Computed values

r2SCAN meta-GGA predicts that the (111) surface of Pd-Pt-Cd compound Pd₁₅PtCd₄ (space group P4/mmm) has an E_vac − E_F of 4.6 eV. r2SCAN+DMFT at 600 K with a fixed double counting, paramagnetic predicts that the Ni-Pd-Sn compound NiPdSn₂ (space group P-3m1) (double counting: fixed, bands: r2scan, kelvin: 600) has a band gap of the paramagnetic state from DMFT of 0.0 eV, a DMFT quasiparticle mass enhancement m*/m_b of 1.13, a Sommerfeld parameter γ per f.u. in dynamical mean-field theory (DMFT) of 5.6 mJ/(mol K²), a largest long-lived local moment along one axis in paramagnetic DMFT of 0.07 Bohr magnetons and a largest single-axis instantaneous local moment from dynamical mean-field theory of 0.97 Bohr magnetons. r2SCAN meta-GGA predicts that Pb2HfTiO6 (space group R3m) (no spin) has a density of 9.16 g/cc and a cohesive energy per atom of 6.01 eV atom⁻¹. HSE06+D3 predicts that MnCr₂O₈ (manganese chromium oxide) (space group P-3) has a calculated bandgap of 2.9 eV. r2SCAN meta-GGA gives Mg8PdPt2 (space group C2/m) a density of 5.63 g/cc, a ΔE vs. competing phases of 37 meV/atom, a cohesive energy per atom of 3.21 eV atom⁻¹ and a DOS at the Fermi level of 0.34 per eV per atom. spin-polarised G₀W₀@r2SCAN predicts that MnVO4 (space group Imma) (start: r²SCAN) has a lowest empty d level relative to the conduction band minimum (G0W0 on top of r²SCAN) of 0.00 eV. DFT (PBEsol) predicts that Fe₃SnC (iron tin carbide) (space group Pm-3m) has a G of 152 GPa and an E of 379 GPa. r2SCAN meta-GGA predicts that the (11-21) surface of Ca₃Si₄ (calcium silicide) (space group P6₃/m) (remark: may be polar) has a surface energy γ of 0.9 J m⁻². r2SCAN meta-GGA gives half-Heusler NbRhSn a G of 71 GPa and an E of 186 GPa. r2SCAN meta-GGA gives Ti₃P (titanium phosphide) (space group P4₂/n) a G of 87 GPa and an E of 219 GPa. r2SCAN meta-GGA gives CaMgPd (space group Pnma) an E_f of -0.6 eV atom⁻¹. r2SCAN meta-GGA predicts that zinc blende magnesium telluride has an E(NaCl-type) − E(this structure) of 71 meV/atom. HSE06 hybrid DFT predicts that Na₆Ca₃U₂O₁₂ (sodium calcium uranium oxide) (space group C2) has a calculated bandgap of 3.8 eV. r2SCAN meta-GGA predicts that FeN (space group F-43m) has a magnetic moment of 0.0 Bohr magnetons per atom. r2SCAN meta-GGA predicts that the Ta-Ru compound TaRu₇ (space group P-6m2) has a density of 13.16 g/cc, a ΔE vs. competing phases of 39 meV/atom, a cohesive energy per atom of 6.60 eV atom⁻¹ and a DOS at the Fermi level of 1.02 per eV per atom. Experiment gives As4Se4 (P21/c) a density of 4.811 g/cm³ (monoclinic). HSE06+D3 predicts that As₄Se₄ (tetraarsenic tetraselenide) (space group P2₁/c) has a calculated smallest valence-to-conduction band separation at the same k-point of 1.90 eV, a density of 5.23 g/cc and a ΔE vs. competing phases of 14 meV/atom. G₀W₀@r2SCAN (with r2SCAN's spin-orbit coupling added) predicts that GaAsS₃ (space group Cmc2₁) has a calculated lowest direct G₀W₀ quasiparticle gap including SOC of 2.23 eV and a calculated energy difference between the lowest direct and fundamental quasiparticle gaps (G₀W₀ including spin–orbit coupling) of 0.80 eV. HSE06 hybrid DFT gives CsBaPO₄ (space group P2₁/m) a calculated smallest valence-to-conduction band separation at the same k-point of 6.28 eV. r2SCAN meta-GGA predicts that PbMoF₆ (lead molybdenum fluoride) (space group P-1) has an E_f of -2.7 eV atom⁻¹. r2SCAN meta-GGA predicts that Cu₅Cr₂O₁₀ (copper chromium oxide) (space group P-1) (remark: the magnetic order is undecided) has a magnetic moment of 0.2 Bohr magnetons per atom. r2SCAN meta-GGA gives the Ce-Ru-In compound Ce₂Ru₂In (space group Cmmm) an E_f of -0.5 eV atom⁻¹. r2SCAN meta-GGA gives the Li-Be-Al compound LiBe₄Al (space group F-43m) a G of 107 GPa and an E of 235 GPa. r2SCAN meta-GGA predicts that the (310) surface of Ba₂NbVO₆ (barium niobium vanadium oxide) (space group I4/mmm) has a surface energy γ of 1.2 J m⁻². r2SCAN meta-GGA gives ordered Mg₀.₅Hg₀.₅Te (space group I-42d) a bulk modulus K of 39 GPa. When SrGe2 (P-3m1) is measured, the volume is 25.11 Å³/atom (diffraction). r2SCAN meta-GGA predicts that SrGe₂ (strontium digermanide) (space group Pnma) has a V/N of 27 Å3/atom. DFT (PBEsol) gives ordered TiIn₀.₈Al₀.₂ (space group P4/mmm) a smallest principal value of the plasma frequency tensor of 2.10 eV, a plasma frequency maximized over polarization directions of 4.41 eV, a Drude plasma frequency for E ∥ a of 4.41 eV, a ħω_p,b of 4.41 eV, a Drude plasma frequency for E ∥ c of 2.10 eV and a root mean square Fermi velocity of 3.28 10⁵ m/s. r2SCAN meta-GGA predicts that the (001) surface of GdNiSi₂ (gadolinium nickel silicide) (space group Cmcm) has an E_vac − E_F of 4.1 eV. AFQMC on cohesion (with the RPA's size correction) gives ZnGa₂SiP₄ (space group I-42m) an atomisation energy per atom calculated with AFQMC of 3.718 eV atom⁻¹ and a correlation fraction of the cohesive energy (E_coh^corr/E_coh) of 47 %. r2SCAN meta-GGA gives Ba₂InNbO₆ (barium indium niobate) (space group Fm-3m) a magnetic moment of 0.0 Bohr magnetons per atom. the RPA on formation and cohesion (on r2SCAN's orbitals) gives SrAl2As2O7 (space group R32) a RPA cohesive energy of 5.17 eV atom⁻¹. r2SCAN+DMFT at 600 K, paramagnetic gives colquiriite-type LiCaCrF₆ a largest single-axis instantaneous local moment from dynamical mean-field theory of 3.01 Bohr magnetons and a largest long-lived local moment along one axis in paramagnetic DMFT of 2.93 Bohr magnetons. r2SCAN meta-GGA gives Zr2Ru5Si3 (space group R-3m) a bulk modulus K of 241 GPa.